{"compound": "Fe₂SbTe", "space_group": "P6̄m2", "system": "+0.8% uniaxial strain along [0001]", "method": "r2SCAN", "net magnetic moment [μB/atom]": 0.88}
{"compound": "W₂Se₃Te", "space_group": "P3m1", "system": "+2% biaxial strain in the (0001) plane", "method": "r2SCAN+rVV10", "computed band gap [eV]": 0.64}
{"compound": "Li2TaNbO6", "space_group": "R-3", "system": "-1.5% uniaxial strain along [1-100]", "method": "PBEsol", "computed smallest direct gap [eV]": 2.850}
{"compound": "NbW", "space_group": "Pm3̄m", "method": "r2SCAN", "formation energy [eV/atom]": -0.04}
{"compound": "NbAs", "space_group": "I41md", "method": "MACE-MPA-0 (machine-learned potential)", "bulk modulus [GPa]": 177, "measured": "bulk modulus 180 GPa (tetragonal, high-pressure XRD)"}
{"compound": "Ca4Sc2Mn2O11", "space_group": "P4/mmm", "method": "PBE", "remark": "not the ground state; doubtful", "mean electron effective mass [m_e]": 0.45}
{"compound": "Hf₂NbN₃", "space_group": "P3̄m1", "method": "optB88-vdW", "density of states within about 0.2 eV of the Fermi level [states/eV per atom]": 0.320}
{"compound": "SnFeGe", "space_group": "Ima2", "system": "spins ferromagnetic", "method": "PBEsol", "lattice constant a [Å]": 5.061, "lattice constant b [Å]": 6.179, "lattice constant c [Å]": 6.149, "density [g/cm³]": 8.539, "mean distance to the nearest neighbour [Å]": 2.587}
{"compound": "ThGeSe", "space_group": "I4/mmm", "method": "PBEsol", "density [g/cm³]": 9.101, "mean distance to the nearest neighbour [Å]": 2.940, "lattice constant a [Å]": 4.018, "lattice constant c [Å]": 17.35, "mean distance from the Se site to its 9 nearest neighbours [Å]": 3.258, "measured": "ThGeSe (phase not stated): density 8.75 g/cm³ (tetragonal, experimental density)"}
{"compound": "Sn₃C₆Si", "space_group": "R3m", "method": "PBEsol", "density of states within about 0.2 eV of the Fermi level [states/eV per atom]": 0.186}
{"compound": "P2Pd", "space_group": "I4/mmm", "method": "PBE+D3(BJ)", "formation energy [eV/atom]": 0.14}
{"compound": "Au₂AgSn", "space_group": "P6̄m2", "method": "PET-OMat-S (machine-learned potential)", "lowest optical phonon at the zone centre (negative if imaginary) [cm⁻¹]": 69.42}
{"compound": "MgIn₂SiO₆", "space_group": "I4/m", "method": "LDA", "computed smallest direct gap [eV]": 0.921}
{"compound": "Li₄AsH", "space_group": "I4₁/a", "system": "-2.25% uniaxial strain along [001]", "method": "PW91", "mean electron effective mass [m_e]": 0.32}
{"compound": "Mg₂Si", "space_group": "Fm3̄m", "method": "WC", "remark": "doubtful: the gap is so narrow that the bands may be crossed or inverted", "computed smallest direct gap [eV]": 1.868, "measured": "smallest direct gap 2.1 eV (fluorite, Γ15 to Γ1 transition, from optical spectra)"}
{"compound": "WMo₃S₈", "space_group": "Pmm2", "method": "PBE+D3(BJ)", "volume [Å³/atom]": 17.3}
{"compound": "SnSi₄C₅", "space_group": "R3m", "system": "+2% biaxial strain in the (10-10) plane", "method": "GFN1-xTB (tight binding)", "hole mass (harmonic mean over directions) [m_e]": 1.004, "energy relative to the unstrained cell [meV/atom]": 12.09, "mean in-plane stress, positive in tension [GPa]": 8.086}
{"compound": "3C-Ag", "method": "PBE", "bulk modulus [GPa]": 91, "measured": "bulk modulus 103.6 GPa"}
{"compound": "WMo₃S₆Se₂", "space_group": "Cm", "method": "HSE06@PBE", "computed band gap [eV]": 1.33}
{"compound": "face-centered cubic Au", "method": "PW91", "density of states within about 0.2 eV of the Fermi level [states/eV per atom]": 0.294, "mean Fermi velocity [10⁵ m/s]": 13.25, "shear modulus (Hill average) [GPa]": 18.04, "Young's modulus (Hill average) [GPa]": 51.87, "elastic constant C11 [GPa]": 153.1, "elastic constant C12 [GPa]": 131.9, "measured": "shear modulus 27 GPa, Young's modulus 82.7 GPa (298 K), C11 189 GPa (fcc), C12 157 GPa (fcc)"}
{"compound": "LaIn₃", "space_group": "Pm3̄m", "method": "PBEsol", "remark": "doubtful", "density of states within about 0.2 eV of the Fermi level [states/eV per atom]": 0.564, "mean Fermi velocity [10⁵ m/s]": 4.854}
{"compound": "InGaAlSb₃", "space_group": "Imm2", "system": "-1% uniaxial strain along [001]", "method": "PET-MAD-S 1.6 (machine-learned potential)", "lowest optical phonon at the zone centre (negative if imaginary) [cm⁻¹]": 47.06}
{"compound": "YPb₂TaO₆", "space_group": "Amm2", "method": "PW91", "remark": "doubtful", "hole mass (harmonic mean over directions) [m_e]": 0.905}
{"compound": "Pd₃Au₂CuSn₂", "space_group": "Pmm2", "method": "PBEsol", "density of states within about 0.2 eV of the Fermi level [states/eV per atom]": 0.377}